Computed values

## monoclinic cesium lutetium silver antimonide (CsLuAg₈Sb₄) in C2/m
DFT (PBEsol) results
remark: doubtful: it includes the strain energy of another functional's geometry
formation energy: -0.10 eV atom⁻¹

## orthorhombic ordered AlTe₀.₅S₀.₅ in Fmmm, at 1 gigapascals
DFT (PBEsol) results
volume: 22.8 A^3/atom

## monoclinic ordered Si₀.₅Ge₀.₁₂₅Sn₀.₃₇₅ in P2, shear strain of +2.25% between the [001] and [010] directions
PET-OMat-S (machine-learned potential) results
total energy per atom referenced to zero strain: 1.883 meV atom⁻¹
τ_shear: 0.997 GPa

## marcasite-type RuSb₂, biaxially strained by +2.4% in the (001) plane, cell otherwise fixed
DFT (PBE) results
nearest-neighbor distance averaged over all atoms: 2.714 angstrom
distance from ruthenium to the closest atom in its first coordination shell: 2.714 angstrom
longest Ru–neighbour distance in the first coordination sphere: 2.716 angstrom

## tetragonal copper aluminum oxide (CuAlO₂) in I4mm, at 8 gigapascals
PBE+D3(BJ) results
volume: 11.3 A^3/atom
experimental value: CuAlO2 (R-3m) at ambient pressure: volume 10.04 Å³/atom (diffraction)

## rhombohedral zirconium tantalum germanide (ZrTaGe₂) in R3̄m
vdW-DF-cx results
N(E) within ~0.2 eV of EF: 0.553 states/eV per atom
mean Fermi velocity ⟨vF⟩: 4.417 10⁵ m/s

## rhombohedral FeNi₂TeO₆ in R3, biaxially strained by +1% in the (0001) plane
DFT (PBE) results
remark: not the ground state
volume: 11.1 A^3/atom

## triclinic lanthanum iron cobalt oxide (La₂FeCoO₆) in P1̄, +4.5% uniaxial strain parallel to [100]
PBE+U results
net magnetization: 0.70 Bohr magnetons per atom

## tetragonal TlSbO₂ in P4mm, biaxially strained by -2.25% in the (001) plane
MACE-MPA-0+D3(BJ) (machine-learned potential) results
remark: doubtful: it relaxed to a cell whose proportions differ from the given one's by over 8%
volume: 20.0 A^3/atom

## trigonal GePbCSn in P3m1
DFT-LDA results
formation energy: 0.85 eV atom⁻¹

## hexagonal ordered FeSe₀.₅Te₀.₅ in P6̄m2
DFT (PBE) results
remark: doubtful
volume: 17.9 A^3/atom

## 3C-Ag
DFT (PBE) results
volume: 17.8 A^3/atom
experimental value: volume 16.87 Å³/atom (diffraction)

## cubic Ni-Mo compound NiMo in Pm3̄m
vdW-DF-cx results
N(E) within ~0.2 eV of EF: 1.543 states/eV per atom
mean Fermi velocity ⟨vF⟩: 3.357 10⁵ m/s

## Ta4Nb2N3 in Cm, +1% biaxial strain in the (001) plane
rSCAN results
theoretical Eg: 0.00 eV

## SrCaCd4As4 in C2/m
DFT (PBEsol) results
polycrystalline shear modulus in the Voigt-Reuss-Hill approximation: 30.97 GPa
Young's modulus (Voigt–Reuss–Hill average): 78.08 GPa
Hill-averaged Poisson ratio: 0.261
longitudinal sound velocity vl (polycrystalline): 3.990 km/s
aggregate shear-wave velocity VS: 2.270 km/s

## tetragonal MgZn₃P₂S in P4/mmm
DFT-LDA results
formation energy: -0.08 eV atom⁻¹

## orthorhombic ordered In₀.₅Ga₀.₅As₀.₅Sb₀.₅ in Pmm2
r2SCAN meta-GGA results
cell parameter a: 4.300 angstrom
lattice constant b: 4.339 angstrom
c-axis length: 6.153 angstrom
mass per unit volume: 5.514 g/cm3
nearest-neighbor distance averaged over all atoms: 2.591 angstrom
distance from indium to the closest atom in its first coordination shell: 2.655 angstrom

## tetragonal ordered Hf₀.₅Zr₀.₂₅Ti₀.₂₅O₂ in P4̄2m, biaxially strained by +1.5% in the (001) plane, cell otherwise fixed
DFT (PBEsol) results
remark: without LO-TO splitting
ω_max(Γ): 711 cm⁻¹

## cubic aluminum fluoride (AlF₃) in Pm3̄m, biaxially strained by -3% in the (001) plane
vdW-DF-cx results
total energy per atom referenced to zero strain: 24.78 meV atom⁻¹
mean in-plane stress σ∥ (positive = tensile): -11.80 GPa

## Pd2Ni5 in Immm, on the lattice of Fe2Ni5
DFT (PBE) results
theoretical Eg: 0.00 eV

## hexagonal ordered K₀.₅Li₀.₅Te in P6₃/mmc, at 0.5 gigapascals
DFT (PBE) results
cell parameter a: 4.900 angstrom
c-axis length: 13.36 angstrom
mass per unit volume: 3.600 g/cm3
nearest-neighbor distance averaged over all atoms: 3.031 angstrom
distance from lithium to the closest atom in its first coordination shell: 3.150 angstrom
longest Li–neighbour distance in the first coordination sphere: 3.150 angstrom

## SrZnOTe in Cmcm
r2SCAN meta-GGA results
average electron effective mass: 0.37 m_e

## trigonal gallium aluminum phosphide (Ga₅AlP₆) in P3m1
GW (G0W0 from PBE) results
theoretical min. direct gap: 2.512 eV

## orthorhombic PAsO₄ in Pnma, biaxially strained by -0.8% in the (001) plane
r2SCAN+rVV10 results
lowest optical phonon frequency at Γ (imaginary shown as negative): 60.91 cm⁻¹